DFT results

AlSbNP (P3m1) was studied in WC, where its DOS within ~0.2 eV of E_F equals 0.166 states/eV per atom and its average band velocity magnitude at E_F equals 5.513 10⁵ m/s.
NiCu3 (I4/mmm) was studied in r²SCAN, where its DOS within ~0.2 eV of E_F equals 0.422 states/eV per atom and its average band velocity magnitude at E_F equals 6.054 10⁵ m/s.
Within GGA-PBEsol, rock-salt VC (Fm-3m) (at 5 GPa) is found to have a DOS within ~0.2 eV of E_F of 0.529 states/eV per atom and an average band velocity magnitude at E_F of 4.897 10⁵ m/s.
Within LDA, VHfS4 (P2/m) is found to have a DOS within ~0.2 eV of E_F of 0.588 states/eV per atom, a spin polarization P close to the Fermi level of 50.95 % and a largest on-site spin moment of 0.770 μB.
Co3Pd (C2/m) (on the lattice of Co3Cu) was studied in GGA-PBEsol, where its DOS within ~0.2 eV of E_F equals 1.006 states/eV per atom, its average band velocity magnitude at E_F equals 3.065 10⁵ m/s, its spin polarization P close to the Fermi level equals -72.52 % and its largest on-site spin moment equals 1.710 μB.
ordered Sn0.1Ge0.9 (Imm2) (+1.5% uniaxial strain parallel to [100]) was studied in GGA-PBEsol, where its DOS within ~0.2 eV of E_F equals 0.032 states/eV per atom, its strain-induced change in total energy equals 1.638 meV/atom and its σ (uniaxial, tension positive) equals 1.501 GPa.
MnCo3 (Pm-3m) (on the lattice of IrCo3) was studied in GGA-PBE, where its DOS within ~0.2 eV of E_F equals 1.594 states/eV per atom, its average band velocity magnitude at E_F equals 2.394 10⁵ m/s and its spin polarization P close to the Fermi level equals -21.86 %.
Ca7La (P-6m2) (-1% biaxial strain in the (0001) plane) was studied in WC, where its DOS within ~0.2 eV of E_F equals 1.557 states/eV per atom, its strain-induced change in total energy equals 1.291 meV/atom and its mean biaxial stress (tension positive) equals -0.586 GPa.
Within GGA-PBE, ZrCuPb2 (P4/nmm) is found to have a DOS within ~0.2 eV of E_F of 0.512 states/eV per atom.
Within WC, CoAgAl (P3m1) is found to have a DOS within ~0.2 eV of E_F of 0.774 states/eV per atom, an average band velocity magnitude at E_F of 3.083 10⁵ m/s, a spin polarization P close to the Fermi level of -45.98 % and a largest on-site spin moment of 1.122 μB.
Within GGA-PBEsol, Ta2Nb2CN3 (I4/mmm) (+3% (001) biaxial strain) is found to have a DOS within ~0.2 eV of E_F of 0.473 states/eV per atom, a strain-induced change in total energy of 43.94 meV/atom and a mean biaxial stress (tension positive) of 20.68 GPa.
Within LDA, VNbSiN (R3m) is found to have a DOS within ~0.2 eV of E_F of 0.952 states/eV per atom and an average band velocity magnitude at E_F of 2.962 10⁵ m/s.
NiAl2 (Immm) (+1.2% shear strain between [010] and [001]) was studied in WC, where its DOS within ~0.2 eV of E_F equals 0.265 states/eV per atom and its average band velocity magnitude at E_F equals 7.732 10⁵ m/s.
Within GGA-PBE, RuVO4 (Cmmm) (at 5 GPa) is found to have a DOS within ~0.2 eV of E_F of 0.619 states/eV per atom.
Within AM05, HfSTe (P3m1) (+2% uniaxial strain along [11-20], other dimensions held) is found to have a DOS within ~0.2 eV of E_F of 0.187 states/eV per atom and an average band velocity magnitude at E_F of 3.682 10⁵ m/s.
AuZn3 (Pm-3m) was studied in PW91, where its DOS within ~0.2 eV of E_F equals 0.252 states/eV per atom.
Within GGA-PBE, Mn2AlAs (P2_1) is found to have a DOS within ~0.2 eV of E_F of 0.573 states/eV per atom, a spin polarization P close to the Fermi level of -25.61 % and a largest on-site spin moment of 2.146 μB.
Experiment gives Co (Fm-3m) a Young's modulus of 199.7 GPa (β (fcc), 298 K) and a C11 of 225 GPa (298 K). Experiment gives Co (P63/mmc) a shear modulus of 79.3 GPa. Within r²SCAN, beta-cobalt is found to have a DOS within ~0.2 eV of E_F of 0.643 states/eV per atom, an average band velocity magnitude at E_F of 5.474 10⁵ m/s, a spin polarization P close to the Fermi level of -59.96 %, a shear modulus (VRH average) of 109.2 GPa, an isotropic Young's modulus in the Voigt–Reuss–Hill (VRH) scheme of 280.0 GPa and a C11 of 289.1 GPa.
Within GGA-PBE, a two-dimensional crystal of TaSnSe2S2 is found to have a DOS within ~0.2 eV of E_F of 0.368 states/eV per atom.
In experiments on LaCrGe3 (P63/mmc), the ordered moment is 1.4 μB (hexagonal perovskite, for Cr, 5 K, neutron powder diffraction). Within PW91, LaCrGe3 (P6_3/mmc) is found to have a DOS within ~0.2 eV of E_F of 0.339 states/eV per atom, a spin polarization P close to the Fermi level of -44.46 % and a largest on-site spin moment of 1.748 μB.
Within LDA, Mn3Co3Sn2 (Amm2) (-3% (001) biaxial strain) is found to have a DOS within ~0.2 eV of E_F of 1.387 states/eV per atom, a spin polarization P close to the Fermi level of -23.70 % and a largest on-site spin moment of 1.978 μB.
Ti2GaP3 (P-6m2) was studied in GGA-PBEsol (remark: doubtful), where its DOS within ~0.2 eV of E_F equals 0.315 states/eV per atom.
Within revTPSS, IrPtAl2 (P4/mmm) (+1% (001) biaxial strain) is found to have a DOS within ~0.2 eV of E_F of 0.254 states/eV per atom and an average band velocity magnitude at E_F of 8.101 10⁵ m/s.
In2GeGa2Te5 (R3m) (-0.5% (0001) biaxial strain) was studied in GGA-PBEsol, where its DOS within ~0.2 eV of E_F equals 0.405 states/eV per atom and its mean biaxial stress (tension positive) equals -0.335 GPa.